DFT results

Q: What does SG4 give for YZrNi4Al2 (space group P-6m2)?
A: The cell volume per atom is 15 Å^3/atom.

Q: What does DFT-HSE06 give for SrMgF4 (space group I41/a)?
A: The cell volume per atom is 14 Å^3/atom.
Measurements on SrMgF4 (P21) find a volume of 13.31 Å³/atom (298 K, diffraction).

Task: estimate the SCAN result for L12 Pt₃Ag (+0.8% biaxial strain in the (001) plane).
Answer: avg. Fermi velocity vF 4.248 10⁵ m/s

Q: What does PET-OMAD-S (machine-learned potential) give for CsK₂PO₄ (space group I4̄2m) (at 5 GPa)?
A: The cell volume per atom is 17 Å^3/atom.

Q: What does rVV10 give for ZrMoS₃Te (space group P3m1)?
A: The lowest ω_opt(Γ) (< 0 if imaginary) is 23.17 cm⁻¹.

Q: What does DFT-PBEsol give for Sc₂TiB₆ (space group P6/mmm) (remark: without LO-TO splitting)?
A: The highest Γ-point phonon frequency is 863 cm⁻¹.

Task: estimate the DFT-HSE06 result for W₂VMo (space group Fm3̄m).
Answer: density of states N(E) averaged over approximately EF ± 0.2 eV 0.338 states/eV per atom and avg. Fermi velocity vF 8.210 10⁵ m/s

Task: estimate the DFT-PBEsol result for Be5Pt (space group F-43m) (-1.2% biaxial strain in the (001) plane).
Answer: cell volume per atom 9 Å^3/atom

Q: What does DFT-PBEsol give for Sr₂Zn₄AlGaGe₂ (space group Amm2) (remark: doubtful: it relaxed to a cell whose proportions differ from the given one's by over 8%)?
A: The formation enthalpy is -0.4 eV/atom.

Task: estimate the PET-MAD-S 1.6 (machine-learned potential) result for Li₂LuBiTe₄ (space group P2/m).
Answer: GH 19.23 GPa, Hill-averaged Young's modulus 48.07 GPa, Poisson's ratio νH in the Hill approximation 0.250, speed of sound (longitudinal, polycrystalline) 2.963 km s⁻¹, polycrystalline shear wave velocity 1.712 km s⁻¹ and Debye temperature ΘD from the average sound velocity 184.7 K

Q: What does DFT-r2SCAN give for Cu₂CoSiSe₂Te₂ (space group C2) (remark: not the ground state)?
A: The magnetic moment is 0.4 μB per atom.

Q: What does SevenNet-0 (machine-learned potential) give for Zr₂AuAg (space group P4mm)?
A: The incompressibility is 110 GPa.

Task: estimate the BEEF-vdW result for Zr₆AlGa₂C₃ (space group C2/m).
Answer: cell volume per atom 17 Å^3/atom

Q: What does DFT-PBEsol give for Zn₂Y₂Cu₂As₃P (space group Cm) (-2% biaxial strain in the (001) plane)?
A: The lowest ω_opt(Γ) (< 0 if imaginary) is 66.85 cm⁻¹.

Task: estimate the DFT-PBEsol result for In₆NP₄As (space group P3m1) (at 2 GPa).
Answer: cell volume per atom 23 Å^3/atom

Q: What does GFN1-xTB (tight binding) give for Si4Ge3Sn (space group Cm)?
A: The cell volume per atom is 24 Å^3/atom.

Task: estimate the DFT-r2SCAN result for CaBi2ZrO6 (space group R3) (at 6 GPa).
Answer: lattice parameter a 5.859 angstrom, c lattice constant 14.26 angstrom, volumetric mass density 7.582 g/cm3 and mean NN distance 2.150 angstrom

Q: What does DFT-r2SCAN give for BaCa3Ge8 (space group R32) (-4.5% uniaxial strain along [0001])?
A: The cell volume per atom is 24 Å^3/atom.

Q: What does DFT-HSE06 give for Be3MgSeTe3 (space group R3m) (-1.6% uniaxial strain along [0001])?
A: The cell volume per atom is 23 Å^3/atom.

Q: What does AM05 give for WRuIrRh (space group Pmmm)?
A: The density of states N(E) averaged over approximately EF ± 0.2 eV is 0.488 states/eV per atom and the avg. Fermi velocity vF is 5.514 10⁵ m/s.

Q: What does DFT-PBEsol give for ZrTaNb2N4 (space group Pmm2)?
A: The electrical resistivity at 300 K is 25 micro-ohm cm.

Q: What does DFT-HSE06 give for VWCuPt (space group Pmmm)?
A: The lowest ω_opt(Γ) (< 0 if imaginary) is 106.5 cm⁻¹.

Q: What does DFT-r2SCAN give for BaSrAg₂P₂ (space group P3̄m1)?
A: The elastic constant C13 is 29.85 GPa, the elastic constant C33 is 82.64 GPa, the elastic constant C44 is 33.39 GPa, the Poisson's ratio νH in the Hill approximation is 0.235, the speed of sound (longitudinal, polycrystalline) is 4.410 km s⁻¹ and the polycrystalline shear wave velocity is 2.596 km s⁻¹.

Task: estimate the PET-OMAD-S (machine-learned potential) result for Cd₂Hg₂ZnSe₅ (space group Cm) (-0.75% biaxial strain in the (001) plane).
Answer: energy relative to the unstrained structure 0.554 meV/atom and average of the two in-plane principal stresses (tension taken as positive) -0.439 GPa

Task: estimate the BLYP result for Ba₂La₂NaAgS₆ (space group Amm2).
Answer: electron band mass 0.72 m_0

Q: What does MACE-MPA-0 (machine-learned potential) give for Hf₂AsP (space group R3m)?
A: The lowest ω_opt(Γ) (< 0 if imaginary) is 89.13 cm⁻¹.

Q: What does DFT-PBEsol give for half-Heusler TiPdGe?
A: The formation enthalpy is -0.7 eV/atom.

Q: What does LDA+U give for ScNi2Si2 (space group I4/mmm)?
A: The density of states N(E) averaged over approximately EF ± 0.4 eV is 0.645 states/eV per atom.

Q: What does DFT-PBEsol give for MnCo₂Sn₃ (space group Cmmm) (+2% biaxial strain in the (100) plane, other dimensions held)?
A: The magnetic moment is 0.5 μB per atom.

Task: estimate the DFT-PBEsol result for Ga₃AlP₂Sb₂ (space group Amm2).
Answer: GH 38.17 GPa, Hill-averaged Young's modulus 95.91 GPa, Poisson's ratio νH in the Hill approximation 0.256, theoretical Vickers hardness (Hv, empirical model) 5.763 GPa and speed of sound (longitudinal, polycrystalline) 5.005 km s⁻¹

Task: estimate the PET-MAD-S 1.6 (machine-learned potential) result for MgAu2ZnGa (space group P3m1).
Answer: lowest ω_opt(Γ) (< 0 if imaginary) 56.32 cm⁻¹

Task: estimate the vdW-DF2 result for Mo2SeTe3 (space group Pm) (+1.5% uniaxial strain along [100]).
Answer: density of states N(E) averaged over approximately EF ± 0.2 eV 0.336 states/eV per atom, energy relative to the unstrained structure 1.872 meV/atom and uniaxial stress (tension positive) 1.341 GPa